Calculated properties

r²SCAN run on BaSn2(OH)6 [R-3] finished: E_form = -1.39 eV/atom
r²SCAN run on W6O15N [P2/m] finished: minimum principal-axis plasma energy ħω_p,min = 0.88 eV, intermediate principal plasma energy normalized to the largest = 0.65, fraction of incident solar radiation absorbed by a flat surface = 59 %, visible light transmission (VLT) at 200 nm film thickness = 5 %, negative of the ratio of the real to the imaginary part of the permittivity at 555 nm = 0.00, R(555 nm) = 13 %
r²SCAN+rVV10 run on lithium cadmium antimonide (LiCdSb) [F-43m] finished: E_form = -0.45 eV/atom
r²SCAN+D4 run on gold monoselenide [P2_1/c] finished: G-modulus = 14 GPa, Young's modulus = 38 GPa
r²SCANh run on CdGa36P36S [R3], spin polarisation off finished: V/N = 20.3 Å^3/atom
r²SCAN+rVV10 run on Zr-Ir-Bi compound ZrIrBi [F-43m] finished: mass density = 12.35 g/cm³, signed distance to the hull of all other phases (positive above) = -143 meV/atom, cohesive energy per atom = 6.15 eV/atom
r²SCAN+rVV10 run on Ar2CrF10 [R-3m] finished: V/N = 16.4 Å^3/atom
r²SCAN run on Sr3Ti3O8 [Cmmm] finished: bulk modulus K = 167 GPa
TASK run on pyrite-type tin dioxide finished: theoretical TASK band gap indirectness (E_dir − Eg) = 0.10 eV
HSE run on ZnGa2ON2 [P3m1] finished: theoretical minimum direct band gap = 1.86 eV, theoretical Eg (with SOC) = 1.85 eV, mass density = 5.96 g/cm³, signed distance to the hull of all other phases (positive above) = 24 meV/atom
GGA-PBEsol run on zirconium germanide (Zr2Ge) [I4/mcm] finished: square-wire resistivity ρ (w = 8 nm, T = 300 K) = 17.1 micro-ohm cm
r²SCAN+rVV10 run on In8SbAs7 [F-43m] finished: magnetic moment per atom = 0.00 μ_B/atom
r²SCAN+rVV10 run on KBeAlAsP [Imm2], (001) surface finished: specific surface energy = 0.45 J m-2
r²SCAN+rVV10 run on Cd7In6Si4As16 [I-43m] finished: V/N = 25.5 Å^3/atom
r²SCAN run on magnesium indium boride (Mg2InB2) [R-3m] finished: theoretical energy band gap = 0.00 eV
r²SCAN+U+rVV10 run on calcium titanium chloride (CaTiCl6) [R-3], temperature: 300, grain: 20 finished: maximum directional κL at room temperature from the r2SCAN+U phonon Boltzmann transport equation = 1.82 W/(m·K), average κL at room temperature without isotope scattering (r2SCAN+U, phonon BTE) = 1.73 W/(m·K), four-phonon contribution to the total scattering rate of heat-carrying phonons at room temperature (BTE, r2SCAN+U) = 14.7 %, phonon mean free path at 50% cumulative lattice thermal conductivity at room temperature (BTE, r2SCAN+U) = 12.9 nm, lattice thermal conductivity along the a axis at room temperature from the Boltzmann transport equation with r2SCAN+U = 1.67 W/(m·K), κ_lat,b (300 K, BTE, r²SCAN+U) = 1.67 W/(m·K)
HSE run on PbGdFeTiO6 [Pc] finished: theoretical minimum direct band gap = 2.72 eV, theoretical Eg (with SOC) = 2.60 eV
r²SCAN+U run on TiGeVO6 [P4_2nm] finished: mass density = 5.00 g/cm³, signed distance to the hull of all other phases (positive above) = 16 meV/atom
r²SCAN+rVV10 run on Zn7Al2O14H14Br6F4 [P-1] finished: mass density = 3.64 g/cm³, signed distance to the hull of all other phases (positive above) = 22 meV/atom, cohesive energy per atom = 3.76 eV/atom
r²SCAN+rVV10 run on Y4BiPdSe3 [R3m] finished: ⟨ε2^inter⟩ (λ = 800–2500 nm) = 26.6, average C_abs/V of a small sphere in water (λ = 700–1350 nm) = 12.1 μm² per μm³, average C_abs/V of a small sphere in water (λ = 400–700 nm) = 24.6 μm² per μm³
r²SCAN run on zinc-blende indium antimonide [F-43m] finished: V/N = 35.2 Å^3/atom; vs experiment: volume = 33.98 Å³/atom (diffraction)
r²SCAN+rVV10, at 300 K with vibrations run on MoTe3O9 [P31c] finished: V(300 K) from r2SCAN with phonon contributions = 14.00 Å^3/atom
GGA-PBEsol run on zirconium nitride (Zr2N) [I4_1/amd] finished: mass density = 6.80 g/cm³, signed distance to the hull of all other phases (positive above) = -30 meV/atom, DOS at EF = 0.41 per eV per atom
r²SCAN+rVV10 run on copper ditelluride [P-3m1], (11-20) slab finished: specific surface energy = 0.47 J m-2